First-principles data

[TPSS] ZrN (Fm-3m), constrained to the NbN lattice (remark: doubtful): mean Fermi velocity = 11.24 10⁵ m/s
[BLYP] RbLiAu2 (P4/mmm), P = 2 GPa (remark: doubtful): mean Fermi velocity = 6.261 10⁵ m/s
[DFT-PBE] ReFePtNi (Pmmm), constrained to the MnFePtNi lattice (remark: doubtful): mean Fermi velocity = 2.350 10⁵ m/s
[MS2] CoCu3 (Cmmm), +3% biaxial strain in the (001) plane: mean Fermi velocity = 5.983 10⁵ m/s, largest spin moment on one atom = 1.856 μB
[rSCAN] CuRu3 (R-3m), constrained to the CuAl3 lattice (remark: doubtful): mean Fermi velocity = 4.316 10⁵ m/s
[DFT (r2SCAN)] AuAlO2 (P3m1): mean Fermi velocity = 1.477 10⁵ m/s
[LAK] CaMgSn2 (P4/mmm), constrained to the CaZnSn2 lattice (remark: doubtful): mean Fermi velocity = 7.286 10⁵ m/s
[r2SCAN+rVV10] AgCu2Sn (Fm-3m), +4.5% biaxial strain in the (111) plane (remark: doubtful): mean Fermi velocity = 11.28 10⁵ m/s
[DFT-PBE] Mn2CoNi (P4/mmm) (remark: doubtful): mean Fermi velocity = 2.676 10⁵ m/s
[rev-vdW-DF2] CuSnO2 (P4mm) (remark: doubtful): mean Fermi velocity = 3.655 10⁵ m/s
[AM05] Ag2CuSn (I-4m2) (remark: doubtful): mean Fermi velocity = 9.583 10⁵ m/s
[DFT (r2SCAN)] LuIn3 (Pm-3m) (remark: doubtful): mean Fermi velocity = 7.532 10⁵ m/s
[DFT (r2SCAN)] HfZrN2 (P-6m2), under biaxial strain of +1.5% in the (10-10) plane (remark: doubtful): mean Fermi velocity = 4.731 10⁵ m/s
[optB88-vdW] L10 NiCu, uniaxially strained by +0.5% along [110]: mean Fermi velocity = 2.774 10⁵ m/s, energy relative to the unstrained cell = 0.110 meV/atom, uniaxial stress, positive in tension = 0.554 GPa
[optB88-vdW] BaSi (Cmcm) (remark: doubtful): mean Fermi velocity = 3.040 10⁵ m/s
[DFT-PBEsol] EuSe (Fm-3m), constrained to the EuS lattice: mean Fermi velocity = 1.867 10⁵ m/s, largest spin moment on one atom = 6.514 μB; vs expt.: unstrained EuSe (NaCl type, Fm-3m): ordered moment 6.96 μB (for Eu, extrapolated to 0 K)
[rSCAN] Ti2SiGe (P-6m2), +2% biaxial strain in the (11-20) plane: mean Fermi velocity = 3.724 10⁵ m/s, energy relative to the unstrained cell = 7.848 meV/atom, mean in-plane stress, positive in tension = 3.110 GPa
[DFT-PBE] VTe2 (P-3m1): mean Fermi velocity = 2.687 10⁵ m/s, largest spin moment on one atom = 0.916 μB
[DFT (r2SCAN)] Re2CoGa (Fm-3m) (remark: doubtful): mean Fermi velocity = 2.904 10⁵ m/s
[DFT (LDA)] PbVCSn (Pmm2) (remark: doubtful): mean Fermi velocity = 3.040 10⁵ m/s
[DFT-PBE] CdHgTe2 (P-6m2), P = 1 GPa: mean Fermi velocity = 3.031 10⁵ m/s
[DFT-PBE] Cu3Au-type PtNi3, P = 4 GPa (remark: doubtful): mean Fermi velocity = 2.296 10⁵ m/s
[DFT-PBE] InAlSb2 (Cm), constrained to the InGaSb2 lattice (remark: doubtful): mean Fermi velocity = 8.275 10⁵ m/s
[DFT (LDA)] Ag3In (Cmmm) (remark: doubtful): mean Fermi velocity = 11.72 10⁵ m/s
[DFT-PBEsol] Pt3Ag (Cmmm), uniaxially strained by -1.5% along [001] (remark: doubtful): mean Fermi velocity = 4.668 10⁵ m/s
[DFT (r2SCAN)] BaGd (Pm-3m), under biaxial strain of +2% in the (001) plane: mean Fermi velocity = 3.957 10⁵ m/s, largest spin moment on one atom = 7.062 μB
[DFT-PBEsol] WSe3 (Pm-3m) (remark: doubtful): mean Fermi velocity = 5.599 10⁵ m/s
[DFT-PBE] TiNbRu2 (Fm-3m): mean Fermi velocity = 3.278 10⁵ m/s
[DFT (r2SCAN)] CuAu-type LiBi, P = 1 GPa: mean Fermi velocity = 14.35 10⁵ m/s
[DFT-PBE] AuCu I (remark: doubtful): mean Fermi velocity = 11.12 10⁵ m/s
[rSCAN] AuAg3 (Cmmm) (remark: doubtful): mean Fermi velocity = 11.97 10⁵ m/s
[DFT-PBEsol] CeSb (Fm-3m), -2% biaxial strain in the (001) plane: mean Fermi velocity = 0.822 10⁵ m/s, largest spin moment on one atom = 0.619 μB, energy relative to the unstrained cell = 14.36 meV/atom, mean in-plane stress, positive in tension = -3.885 GPa; vs expt.: unstrained CeSb (Fm-3m): ordered moment 2.06 μB (for Ce)